formula & symmetry & system & observed & theory & remark & result \\
\hline
monoclinic indium aluminum nitride (InAl$_{4}$N$_{5}$) & C2/m & - & - & GGA-PBEsol & - & unit-cell edge length a 5.102 Å; unit-cell parameter b 2.946 Å; unit-cell edge length c 12.27 Å; crystallographic density D$_{x}$ 5.325 g cm⁻³; average nearest-neighbor distance ⟨d$_{NN}$⟩ 2.066 Å; mean Al–neighbor distance (6 nearest neighbors) 2.053 Å \\
WVC2 & Pmm2 & B substituting for C (next to 4 V and 2 W), 6.25% B & - & r²SCAN & - & unit-cell edge length a 2.779 Å; unit-cell parameter b 2.874 Å; unit-cell edge length c 4.983 Å; avg. dopant–NN distance (6 neighbors) 2.203 Å; ΔV/V (per-atom volumes) 0.632 % \\
trigonal sodium manganese oxide (Na$_{14}$Mn$_{2}$O$_{9}$) & P$\bar{3}$ & hydrogen atom occupying an oxygen lattice site (site 3 of 3), 1 in 9 & - & GGA-PBEsol & - & unit-cell edge length a 6.733 Å; unit-cell edge length c 9.439 Å; avg. dopant–NN distance (8 neighbors) 2.631 Å; ΔV/V (per-atom volumes) 4.363 % \\
SrBiO2Cl & Cmcm & - & a = 5.711, b = 12.408, c = 5.589 Å (powder X-ray diffraction, on the paper's own axes) & r²SCAN & - & unit-cell edge length a 5.733 Å; unit-cell parameter b 12.46 Å; unit-cell edge length c 5.613 Å; crystallographic density D$_{x}$ 6.030 g cm⁻³; average nearest-neighbor distance ⟨d$_{NN}$⟩ 2.464 Å; minimum distance between any two atoms 2.189 Å \\
SrTiO3 & P4mm & Fe substituting for Ti, under -0.8% of biaxial strain in the (001) plane, 12.5% Fe & - & GGA-PBEsol & - & unit-cell edge length a 3.858 Å; unit-cell edge length c 3.885 Å; avg. dopant–NN distance (6 neighbors) 1.884 Å; ΔV/V (per-atom volumes) -1.264 % \\
orthorhombic hafnium zirconium oxide (HfZr$_{3}$O$_{8}$) & Pmm2 & titanium atom occupying a zirconium lattice site (site 2 of 2), 1 in 6 & - & GGA-PBEsol & - & unit-cell edge length a 3.554 Å; unit-cell parameter b 7.133 Å; unit-cell edge length c 5.174 Å; avg. dopant–NN distance (4 neighbors) 1.881 Å; ΔV/V (per-atom volumes) -0.514 % \\
Ge3Si2 & P1 & As substituting for Ge (site 2 of 6), 1 in 18 & - & GGA-PBEsol & - & unit-cell edge length a 3.941 Å; unit-cell parameter b 5.591 Å; unit-cell edge length c 10.47 Å; avg. dopant–NN distance (4 neighbors) 2.472 Å; ΔV/V (per-atom volumes) 0.506 % \\
Cu3Au-type Pt$_{3}$Cd & - & - & a = 3.977 Å (α', ordered Cu3Au type) & r²SCAN & - & unit-cell edge length a 4.012 Å; crystallographic density D$_{x}$ 17.94 g cm⁻³; average nearest-neighbor distance ⟨d$_{NN}$⟩ 2.837 Å; minimum distance between any two atoms 2.837 Å \\
rhombohedral lithium osmium oxide (LiOsO$_{3}$) & R$\bar{3}$c & rhenium atom occupying an osmium lattice site, 1 in 8 & - & GGA-PBE & - & unit-cell edge length a 5.108 Å; unit-cell edge length c 13.41 Å; avg. dopant–NN distance (6 neighbors) 1.925 Å; ΔV/V (per-atom volumes) -0.164 % \\
rhombohedral magnesium zinc oxide (MgZnO$_{2}$) & R$\bar{3}$m & fluorine atom occupying an oxygen lattice site (next to 3 Mg and 3 Zn), 1 in 16 & - & GGA-PBE & - & unit-cell edge length a 3.058 Å; unit-cell edge length c 30.09 Å; avg. dopant–NN distance (6 neighbors) 2.281 Å; ΔV/V (per-atom volumes) 2.632 % \\
rhombohedral lithium actinium mercury germanide (LiAc$_{4}$HgGe$_{2}$) & R$\bar{3}$m & aluminum atom occupying a mercury lattice site, 1 in 4 & - & r²SCAN & doubtful: the cells may differ in a second way, such as a distortion that only some of them made, so their differences needn't come from the stated change & unit-cell edge length a 5.637 Å; unit-cell edge length c 27.40 Å; avg. dopant–NN distance (8 neighbors) 3.265 Å; ΔV/V (per-atom volumes) 1.252 % \\
α-Hg2MoO4 & C2/c & - & - & r²SCAN+rVV10 & - & unit-cell edge length a 8.716 Å; unit-cell parameter b 11.58 Å; unit-cell edge length c 4.896 Å; crystallographic density D$_{x}$ 8.276 g cm⁻³; average nearest-neighbor distance ⟨d$_{NN}$⟩ 1.913 Å; lattice angle β of the conventional cell 114.3 ° \\
defect chalcopyrite CdAl$_{2}$Te$_{4}$ & - & lead atom occupying an aluminum lattice site (site 2 of 2), 1 in 10 & - & GGA-PBE & - & unit-cell edge length a 6.337 Å; unit-cell edge length c 12.06 Å; avg. dopant–NN distance (4 neighbors) 3.035 Å; ΔV/V (per-atom volumes) 2.551 % \\
monoclinic Bi$_{2}$Sb$_{2}$Se$_{3}$Te$_{3}$ & Cm & zirconium atom occupying a bismuth lattice site (next to 6 Se), 1 in 6 & - & PBE+D3(BJ) & - & unit-cell edge length a 7.264 Å; unit-cell parameter b 4.193 Å; unit-cell edge length c 19.58 Å; avg. dopant–NN distance (6 neighbors) 2.744 Å; ΔV/V (per-atom volumes) -0.763 % \\
Ag2Se & P212121 & - & a = 4.336, b = 7.072, c = 7.779 Å (powder, 300 K, synchrotron XRD, on the paper's own axes), density 8 g/cm³ & GGA-PBEsol & - & unit-cell edge length a 4.501 Å; unit-cell parameter b 6.911 Å; unit-cell edge length c 7.350 Å; crystallographic density D$_{x}$ 8.560 g cm⁻³; average nearest-neighbor distance ⟨d$_{NN}$⟩ 2.617 Å; minimum distance between any two atoms 2.609 Å \\
HfSe2 & - & sheet & - & GGA-PBEsol & - & unit-cell edge length a 3.707 Å; height difference Δz between the highest and lowest atoms 3.140 Å \\
GaAlSb2 & R3m & - & - & GGA-PBE & - & unit-cell edge length a 4.395 Å; unit-cell edge length c 21.51 Å; crystallographic density D$_{x}$ 4.709 g cm⁻³; average nearest-neighbor distance ⟨d$_{NN}$⟩ 2.690 Å; minimum distance between any two atoms 2.689 Å \\
tetragonal Ag-Cu-In compound AgCuIn$_{4}$ & I422 & - & - & r²SCAN & - & unit-cell edge length a 6.777 Å; unit-cell edge length c 5.485 Å \\
tetragonal potassium scandium niobium oxide (KScNb$_{2}$O$_{6}$) & P4/mmm & - & - & r²SCAN & - & unit-cell edge length a 3.995 Å; unit-cell edge length c 7.883 Å; crystallographic density D$_{x}$ 4.829 g cm⁻³; average nearest-neighbor distance ⟨d$_{NN}$⟩ 2.133 Å; mean Sc–neighbor distance (12 nearest neighbors) 2.716 Å \\
antifluorite Na$_{2}$Se & - & - & a = 6.81 Å (fluorite, X-ray diffraction), density 2.62 g/cm³ (298 K) & GGA-PBE & - & unit-cell edge length a 6.849 Å; crystallographic density D$_{x}$ 2.583 g cm⁻³; average nearest-neighbor distance ⟨d$_{NN}$⟩ 2.966 Å; mean Na–neighbor distance (4 nearest neighbors) 2.966 Å \\
KCrS2 & R-3m & - & a = 3.602, c = 21.15 Å (F5_1) & r²SCAN & - & unit-cell edge length a 3.648 Å; unit-cell edge length c 21.25 Å; crystallographic density D$_{x}$ 3.157 g cm⁻³; average nearest-neighbor distance ⟨d$_{NN}$⟩ 2.617 Å; minimum distance between any two atoms 2.455 Å \\
monoclinic Ga$_{3}$Al$_{4}$P$_{2}$As$_{5}$ & Cm & tin atom occupying an aluminum lattice site (site 1 of 4), 25% Sn & - & GGA-PBEsol & - & unit-cell edge length a 17.55 Å; unit-cell parameter b 3.992 Å; unit-cell edge length c 9.923 Å; avg. dopant–NN distance (4 neighbors) 2.660 Å; ΔV/V (per-atom volumes) 4.146 % \\
triclinic Sn$_{2}$Ge$_{3}$Si$_{3}$ & P1 & antimony atom occupying a germanium lattice site (site 2 of 6), 1 in 12 & - & GGA-PBEsol & - & unit-cell edge length a 4.121 Å; unit-cell parameter b 7.163 Å; unit-cell edge length c 13.64 Å; avg. dopant–NN distance (4 neighbors) 2.722 Å; ΔV/V (per-atom volumes) 1.698 % \\
hexagonal cadmium zinc oxide (CdZn$_{2}$O$_{3}$) & P6$_{3}$mc & - & - & r²SCAN & - & unit-cell edge length a 3.333 Å; unit-cell edge length c 16.58 Å \\
rhombohedral Fe-Pd compound FePd & R$\bar{3}$m & silver atom occupying a palladium lattice site, 12.5% Ag & - & GGA-PBE & - & unit-cell edge length a 2.723 Å; unit-cell edge length c 13.14 Å; avg. dopant–NN distance (12 neighbors) 2.722 Å; ΔV/V (per-atom volumes) 0.972 % \\
Al4P3As & I-42m & Ge substituting for As, under -0.5% of biaxial strain in the (001) plane, 1 in 4 & - & GGA-PBEsol & - & unit-cell edge length a 5.495 Å; unit-cell edge length c 11.17 Å; avg. dopant–NN distance (4 neighbors) 2.468 Å; ΔV/V (per-atom volumes) 0.707 % \\
trigonal NiTeSe & P3m1 & cobalt atom occupying a nickel lattice site, 1 in 9 & - & r²SCAN+rVV10 & - & unit-cell edge length a 3.706 Å; unit-cell edge length c 5.068 Å; avg. dopant–NN distance (6 neighbors) 2.447 Å; ΔV/V (per-atom volumes) 0.069 % \\
cubic Ni-Mg compound NiMg & Pm$\bar{3}$m & - & - & GGA-PBEsol & - & unit-cell edge length a 3.009 Å; crystallographic density D$_{x}$ 5.060 g cm⁻³; average nearest-neighbor distance ⟨d$_{NN}$⟩ 2.606 Å; minimum distance between any two atoms 2.606 Å \\
tetragonal Au-Cu compound Au$_{3}$Cu & P4/mmm & under +1.5% of biaxial strain in the (001) plane & - & GGA-PBE & - & unit-cell edge length a 4.106 Å \\
2H-PbI$_{2}$ & - & - & a = 4.59 Å (CdI2 type (C6)), density 6.2 g/cm³ (hexagonal, layered) & PBE+D3(BJ) & - & unit-cell edge length a 4.559 Å; unit-cell edge length c 6.973 Å; crystallographic density D$_{x}$ 6.100 g cm⁻³; average nearest-neighbor distance ⟨d$_{NN}$⟩ 3.240 Å; average layer-to-layer distance 6.973 Å \\
SnSi7 & P3m1 & P substituting for Si (site 1 of 7), 1 in 28 & - & r²SCAN & - & unit-cell edge length a 3.928 Å; unit-cell edge length c 12.94 Å; avg. dopant–NN distance (4 neighbors) 2.380 Å; ΔV/V (per-atom volumes) -0.472 % \\
α-Si3N4 & P31c & Al substituting for Si (site 1 of 2), 1 in 12 & - & GGA-PBEsol & - & unit-cell edge length a 7.833 Å; unit-cell edge length c 5.639 Å; avg. dopant–NN distance (4 neighbors) 1.839 Å; ΔV/V (per-atom volumes) 1.554 % \\